Task: estimate the r²SCAN+rVV10 result for Pb1 Pd1 (P6_3/mmc).
Answer: V/N 21.6 Å^3/atom

Q: What does r²SCAN+rVV10 give for B1 Se1 (P6_3mc)?
A: The V/N is 16.3 Å^3/atom.

Q: What does r²SCAN+rVV10 give for Br6 Lu1 Rb3 (P2_1/c)?
A: The V/N is 37.2 Å^3/atom.

Q: What does r²SCAN give for Pd4 Y3 (R-3)?
A: The V/N is 20.6 Å^3/atom.

Q: What does r²SCAN give for F1 N3 Ta2 (C2/m)?
A: The V/N is 13.7 Å^3/atom.

Task: estimate the r²SCAN result for Ge3 Ni4 Sn1 (Pmn2_1).
Answer: V/N 14.1 Å^3/atom

Task: estimate the r²SCAN result for O3 Rb2 Zr1 (Cmce).
Answer: V/N 22.1 Å^3/atom

Q: What does GGA-PBEsol give for Ce1 Ga1 Ni1 (P-62m)?
A: The V/N is 17.4 Å^3/atom.

Task: estimate the r²SCAN result for RbLiMgO2 (I-4m2).
Answer: V/N 14.3 Å^3/atom

Q: What does r²SCAN give for Al6 La1 Nd1 Th1 (P-3m1)?
A: The V/N is 21.9 Å^3/atom.

Q: What does r²SCAN give for Na3Sc2(PO4)3 (C2/c)?
A: The V/N is 12.7 Å^3/atom.
When Na3Sc2(PO4)3 (Cc) is measured, the volume is 13.03 Å³/atom (diffraction).

Q: What does r²SCAN+rVV10 give for Li4OsO6 (C2/m)?
A: The V/N is 9.2 Å^3/atom.

Task: estimate the r²SCAN result for Ga8 Ir4 Mg3 (Pm-3m).
Answer: V/N 15.4 Å^3/atom

Task: estimate the r²SCAN result for Ca2ZnN2 (I4/mmm).
Answer: V/N 15.9 Å^3/atom
Experimentally, Ca2ZnN2 (I4/mmm) has a volume of 16.26 Å³/atom (diffraction).

Task: estimate the r²SCAN+rVV10 result for Ag3 Te2 Tl1 (C2/m).
Answer: V/N 26.3 Å^3/atom

Task: estimate the r²SCAN result for Hf1 Li1 Pd1 Sr1 (P4/nmm).
Answer: V/N 24.4 Å^3/atom